Computed values

Task: estimate the r2SCAN result for Ti4CrGe3 in I4/mcm.
Answer: volume 15.4 Å³ per atom

Q: What does r2SCAN give for Y4ThAs5 in I4/m?
A: The resistivity at 300 K of a square wire 8 nm wide in r2SCAN is 42.5 μΩ cm.

Task: estimate the r2SCAN result for Sc$_{4}$GeTe$_{3}$ in P2/c.
Answer: energy of formation -1.27 eV per atom

Q: What does r2SCAN give for MnCuKSe$_{3}$ in P2$_{1}$/m?
A: The mean ε2 of the transitions between bands from 800 to 2500 nm is 9.7, the mean absorption of a small sphere in water from 700 to 1350 nm is 8.9 μm² per μm³ and the mean absorption of a small sphere in water from 400 to 700 nm is 15.8 μm² per μm³.

In the lab, BiAg2O3 (Pnn2) shows a band gap of 1.25 eV (orthorhombic Pnn2, ceramic, spectroscopic ellipsometry).
Task: estimate the DD-r2SCANH with spin-orbit coupling result for BiAg$_{2}$O$_{3}$ in Pnn2.
Answer: calculated band gap 1.56 eV

Task: estimate the HISS result for wurtz-kesterite CZTS.
Answer: calculated band gap by HISS 1.84 eV and calculated excess of the least direct gap over the band gap by HISS 0.00 eV

Task: estimate the r2SCAN+rVV10 result for ordered In$_{0.25}$Ga$_{0.75}$Se in P6$_{3}$mc.
Answer: bulk modulus 31 GPa

Q: What does r2SCAN+rVV10 give for La2Si3O9 in P63/m?
A: The net moment is 0.00 μB per atom.

Task: estimate the r2SCAN result for Sc2RuAu in Fm-3m.
Answer: bulk modulus 137 GPa

Task: estimate the r2SCAN+U with independent particles and r2SCAN+U's gap, where absorption reaches 1 per μm result for Co$_{3}$Cu$_{3}$Te$_{2}$O$_{12}$ in I2$_{1}$3.
Answer: photon energy at which absorption reaches 1 per μm 1.78 eV

Task: estimate the r2SCAN with spin-orbit coupling result for ordered InAs$_{0.75}$P$_{0.25}$ in P$\bar{4}$3m.
Answer: inversion energy by r2SCAN (negative if inverted) 0.29 eV

Q: What does r2SCAN give for Ti$_{4}$CN in Imma?
A: The shear modulus is 57 GPa and the Young's modulus is 154 GPa.